BeZn3TeS3 in Ima2 by LDA+U -> average volume per atom 18.7 Å^3/atom
TiNb3SSe7 in P3m1 by rVV10 -> average volume per atom 22.3 Å^3/atom
AgCu2PTe4 in Aem2 by PET-OMat-S (machine-learned potential) -> average volume per atom 27.6 Å^3/atom
MgGaAlS3Se in P1 by DFT (PBEsol) -> average volume per atom 22.5 Å^3/atom
GaNbO4 in P1 by DFT (PBEsol) -> average volume per atom 12.6 Å^3/atom [lab value: GaNbO4 (C2): volume 12.59 Å³/atom (diffraction)]
GeSi13 in Cm, pressurized to 1.5 GPa by DFT (PBEsol) -> average volume per atom 19.9 Å^3/atom
V3CuN in Pm-3m by rSCAN -> average volume per atom 11.6 Å^3/atom
Na2Sc2As2O in I4/mmm, +2.4% uniaxial strain along [001] by SevenNet-l3i5 (machine-learned potential) -> average volume per atom 20.5 Å^3/atom
Nb6PdGa in Pm-3 by r2SCAN meta-GGA -> average volume per atom 17.2 Å^3/atom
Mg4RhPdGe2 in P-6m2 by r2SCAN meta-GGA -> average volume per atom 17.5 Å^3/atom
Ti2Co3NiSiGe3 in P1, under uniaxial strain of +2% in the [100] direction by MACE-MPA-0 (machine-learned potential) -> average volume per atom 14.0 Å^3/atom
Sc6GaAl in P-6m2 by r2SCAN meta-GGA -> average volume per atom 21.4 Å^3/atom
Sr2Sn in Pnma by MACE-MPA-0 (machine-learned potential) -> average volume per atom 37.8 Å^3/atom [lab value: volume 37.95 Å³/atom (diffraction)]
NiSi2 in Fm-3m, ε_biax = -1.5% in the (001) plane by GFN1-xTB (tight binding) -> average volume per atom 15.0 Å^3/atom [lab value: unstrained NiSi2 (Fm-3m): volume 13.17 Å³/atom (diffraction)]
SrCaIr3Rh in R-3m, R-3m ordered phase, 75% dissimilar pairs by r2SCAN meta-GGA -> average volume per atom 18.5 Å^3/atom
LuCrO4 in C2/c by r2SCAN meta-GGA -> average volume per atom 11.3 Å^3/atom [lab value: LuCrO4 (I41/amd): volume 12.71 Å³/atom (diffraction)]